{"formula": "Hf3Ge2", "sg": "P4/mbm", "case": "Ir on the Ge site (Ir_{Ge}), 1 in every 12 substituted", "xc": "r²SCAN+SOC", "density of states within about 0.4 eV of the Fermi energy [states/eV per atom]": 0.628}
{"formula": "Ti2TaNbC4", "sg": "Pmmm", "case": "neutral Ta-on-Ti antisite, 32-atom cell, from the pure elements", "xc": "HSE06", "remark": "doubtful: it includes the strain energy of another functional's geometry", "formation enthalpy [eV]": 0.6}
{"formula": "GaAlN2", "sg": "Cm", "xc": "HSE06@PBE", "calculated bandgap energy [eV]": 4.3}
{"formula": "Co6BSn2", "sg": "Fm-3m", "case": "(111) slab, 17.2 Å slab", "xc": "PBEsol", "surface energy [J/m²]": 2.0}
{"formula": "Zr2PtSi2Ge", "sg": "Pmn21", "case": "(100) surface, 6.0 Å film", "xc": "r2SCAN", "density of states within about 0.2 eV of the Fermi energy [states/eV per atom]": 0.531}
{"formula": "BaGeP2", "sg": "I-42d", "case": "neutral P vacancy defect (Vac_{P}), 32-atom cell, chemical potentials of the pure elements", "xc": "PBEsol", "formation enthalpy [eV]": 1.0}
{"formula": "CaAg2Zn2", "sg": "I4/mmm", "case": "(100) slab, 6.3 Å slab", "xc": "r2SCAN", "average nearest-neighbor distance ⟨d_NN⟩ [Å]": 2.669, "distance between the top and bottom atomic planes of the slab [Å]": 4.361, "min. internuclear distance [Å]": 2.400}
{"formula": "Ag3AuSe2", "sg": "R32", "observed": "Ag3AuSe2 (I4132): band gap = 0.9 eV (powder, diffuse reflectance)", "xc": "HLE17", "calculated widest DOS gap near the Fermi level E_F [eV]": 0.425, "calculated HOMO-LUMO energy gap ΔE_HL [eV]": 0.425}